DFT (LDA) run on RbAu in Pm-3m finished: V/N = 29.5 A^3/atom; vs observed: volume 34.41 Å³/atom (293 K, diffraction)
DFT-PBE run on Mg2SnSiO6 in R3, +1.5% biaxial strain in the (0001) plane finished: lowest ω_opt(Γ) (< 0 if imaginary) = 183.1 cm-1, mean electronic dielectric constant ε∞ = 3.650, directionally averaged long-wavelength refractive index = 1.911, double refraction (ne − no) = -0.125
DFT-PBE run on LuY2O4Cl in P4/mmm, at 3 GPa finished: unit-cell edge length a = 3.833 Å, cell parameter along the c axis = 8.670 Å, ρ_calc = 5.896 g/cm^3, avg. NN distance rNN = 2.319 Å, smallest first-neighbour distance of oxygen = 2.136 Å, distance from O to its farthest first-shell neighbor = 2.334 Å
revPBE run on Mg₂AuAg in Fm3̄m, +1.5% biaxial strain in the (111) plane finished: density of states within about 0.2 eV of the Fermi energy = 0.281 states/eV per atom, mean Fermi speed = 12.62 10⁵ m/s, average in-plane normal stress (+ tensile, − compressive) = 2.349 GPa
DFT-PBE run on MnFeNi in Cm, -0.75% uniaxial strain along [010] finished: distance from Fe to its farthest first-shell neighbor = 2.536 Å, avg. transverse strain εT = 0.130 %
DFT-r2SCAN run on wurtzite InSb finished: stiffness matrix element C44 = 17.05 GPa, Poisson's ratio (Hill) = 0.282, Vickers hardness (empirical model) = 3.247 GPa, vL (polycrystal) = 3.561 km/s, shear sound speed (polycrystalline) = 1.964 km/s, Debye temperature from elastic constants = 198.8 K; vs observed: InSb (F-43m): Poisson's ratio 0.298 (isotropic average of measured elastic constants), longitudinal speed of sound 3.7 km/s, transverse speed of sound 1.91 km/s (293 K), Debye temperature 202 K; InSb (zinc blende, F-43m): microindentation hardness 225 kgf/mm² (20 g load, PMT-3 microhardness tester)
DFT-PBE run on Pb₂AlNbO₆ in P4/mmm (remark: doubtful) finished: conduction-band effective mass = 0.40 m_0
PBE+D3(BJ) run on ordered InSe₀.₅S₀.₅ in P3̄m1 finished: V/N = 27.9 A^3/atom